Computed values

[PBEsol] (311)-oriented bcc Nb surface, 4.5 Å film: vacuum work function = 3.77 eV; vs measured: work function = 4.29 eV ((311) face)
[PBEsol+D3] InGaSe2, Zn substituting for In in a sheet, 1 in 8 (remark: doubtful): vacuum work function = 5.17 eV
[PBE] (110)-oriented MnP-type NiSi surface (Pnma), 8.4 Å film: vacuum work function = 4.59 eV; vs measured: NiSi (Pnma): work function = 4.84 eV (approximate value)
[PBEsol] (111)-oriented CaF2-type NiSi2 surface, 6.2 Å film: vacuum work function = 4.56 eV; vs measured: NiSi2 (Fm-3m): work function = 5.03 eV